Simulation summary

At the r2SCAN level, rutile germanium(IV) oxide shows a volume of 9.3 Å³/atom. Measurements on it find a volume of 9.22 Å³/atom (diffraction).
At the HSE06 level, orthorhombic Ca4Pt4ZnCd in Pmmm (superlattice with a 1 + 1 repeat) shows a volume of 21.9 Å³/atom.
At the r2SCAN level, hexagonal Cr3Sn in P6_3/mmc shows a volume of 14.1 Å³/atom.
According to r²SCAN+SOC, AgIn2 in P63/mmc has a volume of 22.5 Å³/atom. When AgIn2 (I4/mcm) is measured, the volume is 22.17 Å³/atom (diffraction).
At the r2SCAN level, monoclinic BaSr2CaIr4 in Pm (superlattice with a 1 + 1 repeat) shows a volume of 27.8 Å³/atom.
According to SevenNet-0 (machine-learned potential), trigonal VMo2 in P-3m1 has a volume of 15.1 Å³/atom.
At the PBEsol level, monoclinic CrMoB3 in C2/m (superlattice with a 2 + 2 repeat) shows a volume of 8.5 Å³/atom.
According to r2SCAN, hexagonal YNi2Sb in P6_3/mmc has a volume of 17.5 Å³/atom.
According to PET-OMat-S+D3(BJ) (machine-learned potential), orthorhombic MgHgCd2Se4 in P222_1 (superlattice with a 2 + 2 repeat) has a volume of 28.2 Å³/atom.
According to SevenNet-0 (machine-learned potential), orthorhombic Co4NiPt in Pmn2_1 (superlattice with a 2 + 2 repeat) has a volume of 11.7 Å³/atom.
At the PET-OMAD-S (machine-learned potential) level, hexagonal HfNbCSe in P-6m2 shows a volume of 14.8 Å³/atom.
According to HSE12, A15 V3Pt in Pm-3n has a volume of 13.5 Å³/atom. Experiment gives it a volume of 13.95 Å³/atom (diffraction).
According to HSE06, tetragonal Pd4Ag2ZnHg in P4/mmm (superlattice with a 1 + 1 repeat) (remark: doubtful: it relaxed to a cell whose proportions differ from the given one's by over 8%) has a volume of 16.2 Å³/atom.
According to WC, tetragonal CrCoCuIn in P4/nmm (superlattice with a 1 + 1 repeat) has a volume of 13.6 Å³/atom.
According to PBEsol, tetragonal Y2ScGaC in P4/mmm has a volume of 20.6 Å³/atom.
According to r²SCAN+D3(BJ), tetragonal samarium oxide bromide in P4/nmm has a volume of 20.1 Å³/atom. Measurements on SmOBr (P4/nmm) find a volume of 20.50 Å³/atom (diffraction).